DFT results

[r²SCAN] PbMoF6 (R-3) (remark: doubtful: it relaxed to a cell whose proportions differ from the given one's by over 8%): average volume per atom = 16.8 Å³/atom
[B3LYP] HgZnTe2 (Cm): calculated VBM–CBM gap = 0.84 eV
[GGA-PBEsol] Al3SbAs2 (I-4m2) (remark: doubtful): electron band mass = 0.33 m_e
[r²SCAN] AlB2-type scandium diboride: min. optical phonon freq. at Γ (imag. as negative) = 419.8 cm-1
[HISS] cadmium oxide (CdO) (Fm-3m), (001) plane strained biaxially by +1.6%, remaining dimensions unchanged: min. optical phonon freq. at Γ (imag. as negative) = 213.7 cm-1
[PET-MAD-S 1.6 (machine-learned potential)] Sn2Ge3S2Se3 (R3m), at a pressure of 2 GPa: average volume per atom = 23.1 Å³/atom
[rev-vdW-DF2] BTeF (R3m): electron band mass = 0.34 m_e
[GGA-PBEsol] YIr4In (F-43m): ΔHf = -0.36 eV atom⁻¹
[SevenNet-l3i5 (machine-learned potential)] Ca6Ge2O (Fm-3m), fixed Ca6Sn2O cell (remark: without LO-TO splitting): highest phonon wavenumber at q = 0 (without LO–TO splitting) = 269 cm-1
[SevenNet-0 (machine-learned potential)] LuInSe2 (Amm2) (remark: doubtful: it relaxed to a cell whose proportions differ from the given one's by over 8%): average volume per atom = 24.5 Å³/atom
[r²SCAN] ZrTa2Rh9 (P-3m1), ε_[11-20] = -2%, uniaxial: mean ε_trans = 0.502 %
[WC] gallium nitride (GaN), under biaxial strain of +1% in the (10-10) plane: average volume per atom = 11.7 Å³/atom [expt.: unstrained GaN (P63mc): volume 11.52 Å³/atom (diffraction)]
[PBEsol+U] CsCuSe (Cmcm): average high-frequency dielectric constant = 3.990, orientationally averaged refractive index in the long-wavelength limit = 1.997
[GGA-PBEsol] Hf2Au3 (P4/nmm), on the lattice of Ti2Au3: density of states within about 0.2 eV of the Fermi energy = 0.361 states/eV per atom
[PBE0] KCaBN2 (I-4m2): calculated minimum vertical band gap = 3.235 eV
[PET-OMat-S (machine-learned potential)] Mg3Sc4Zr (P4/mmm) (remark: without LO-TO splitting): highest phonon wavenumber at q = 0 (without LO–TO splitting) = 251 cm-1
[GGA-PBEsol] Al7P2As3Sb2 (R3m), under biaxial strain of +3% in the (10-10) plane: min. optical phonon freq. at Γ (imag. as negative) = 34.83 cm-1
[HSEsol] Sn5GeSi4C2 (Cm), -1% biaxial strain in the (001) plane: calculated VBM–CBM gap = 0.00 eV
[BEEF-vdW] AcSCl (F-43m), under biaxial strain of +0.5% in the (111) plane: min. optical phonon freq. at Γ (imag. as negative) = 140.8 cm-1
[HSE] α-cadmium diphosphide, under biaxial strain of -1.2% in the (001) plane: average volume per atom = 23.2 Å³/atom [expt.: unstrained CdP2 (Pna21): volume 23.07 Å³/atom (diffraction)]
[PET-MAD-S 1.6 (machine-learned potential)] Ti3Ru (Immm), -1% biaxial strain in the (001) plane: average volume per atom = 15.7 Å³/atom
[r²SCAN] TiCoPtGa (I-4m2), at 2 GPa: volume change = -0.936 %
[HSE12s] BaAuZnIn (R3m): average volume per atom = 28.6 Å³/atom
[DFT-LDA] Nb3Se (Pm-3n): average volume per atom = 16.2 Å³/atom